{"formula": "ordered Ga0.25Al0.75P0.25Sb0.25As0.5", "sg": "Pm", "xc": "PET-OMAD-S (machine-learned potential)", "formation enthalpy [eV/atom]": -0.32}
{"formula": "C54 TiSi2", "sg": "Fddd", "lab value": "formation enthalpy = -170 kJ/mol (give or take 0.029, by high-temperature calorimetry)", "xc": "SevenNet-0 (machine-learned potential)", "formation enthalpy [eV/atom]": -0.60}